Computed values

According to GLLB-SC, NaMgAs (P4/nmm, tetragonal) (+1.5% strain along the [001] axis, no transverse cell relaxation) has a calculated VBM–CBM gap of 2.51 eV.
At the DFT-LDA level, MgZnTe₂ (R3̄m, rhombohedral) shows a calculated VBM–CBM gap of 0.00 eV.
According to SCAN, CaAl₂SnO₆ (R32, rhombohedral) has a calculated VBM–CBM gap of 1.65 eV.
At the DFT-LDA level, ε-iron ((101̄0) biaxial strain, ε = +1.5%) (remark: doubtful) shows a calculated VBM–CBM gap of 0.00 eV. Experiment gives unstrained Fe (Im-3m) a band gap of 0 eV (a metal, no gap).
At the PBEsol0 level, ruthenium monosilicide (F4̄3m, cubic) shows a calculated VBM–CBM gap of 1.33 eV. When RuSi (P213) is measured, the band gap is 0.31 eV (activated resistivity).
According to rSCAN, Nb₂W₂S₅TeSe₂ (Pm, monoclinic) has a calculated VBM–CBM gap of 0.00 eV.
At the GW (G₀W₀@PBE) level, wurtzite gallium arsenide (P6₃mc, hexagonal) shows a calculated VBM–CBM gap of 1.18 eV. In the lab, GaAs (zincblende, F-43m) shows a band gap of 1.42 eV (297 K, earlier measurement quoted from literature).
At the revTPSS level, Zn4Ga2O7 (P63/mmc) (+1.5% uniaxial strain along [11-20]) shows a calculated VBM–CBM gap of 0.93 eV.